Within r²SCAN+U, Ca30FeVO32 (space group P4/mmm, tetragonal) is found to have an atomic volume of 13.5 Å³/atom. Within DFT-PBEsol, HgBiSb (space group Cm, monoclinic) is found to have an atomic volume of 28.8 Å³/atom. Lu2TiO5 (space group Ama2, orthorhombic) was studied in DFT (r2SCAN), where its atomic volume equals 13.9 Å³/atom. Sr3GaGe3 (space group C2/m, monoclinic) was studied in DFT (r2SCAN), where its atomic volume equals 26.8 Å³/atom. Within r²SCAN+rVV10, Sn4As3 (space group R3m, rhombohedral) is found to have an atomic volume of 25.6 Å³/atom. Experimentally, Sn4As3 (R-3m) has a volume of 24.76 Å³/atom (diffraction). KZnP (space group P6_3/mmc, hexagonal) was studied in DFT (r2SCAN), where its atomic volume equals 24.1 Å³/atom. In experiments on it, the volume is 24.48 Å³/atom (diffraction). Within r²SCAN+rVV10, Sn4SbTe5 (space group I4/mmm, tetragonal) is found to have an atomic volume of 31.5 Å³/atom. PaPb3 (space group Pm-3m) was studied in OFR2, where its atomic volume equals 26.7 Å³/atom. Within r²SCAN+rVV10, Nb2Se (space group P4/nmm, tetragonal) is found to have an atomic volume of 19.0 Å³/atom. In experiments on Nb2Se (C2/m), the volume is 18.51 Å³/atom (diffraction). Sn5SbTe4 (space group I4/mmm, tetragonal) was studied in r²SCAN+rVV10, where its atomic volume equals 31.1 Å³/atom. HfRhZn (space group Pnma, orthorhombic) was studied in r²SCAN+rVV10, where its atomic volume equals 16.3 Å³/atom. Ba2(CN2)F2 (space group P-3m1) was studied in DFT (r2SCAN), where its atomic volume equals 20.1 Å³/atom. BiGaO3 (space group Pcca, orthorhombic) was studied in DFT (r2SCAN), where its atomic volume equals 13.9 Å³/atom. Within DFT (r2SCAN), Y2InSn3 (space group Cmmm) is found to have an atomic volume of 25.9 Å³/atom. Within DFT (r2SCAN), ScPdZn (space group Cmcm, orthorhombic) is found to have an atomic volume of 17.1 Å³/atom. Within DFT (r2SCAN), Li2MnSnSe4 (space group Pc) is found to have an atomic volume of 25.6 Å³/atom.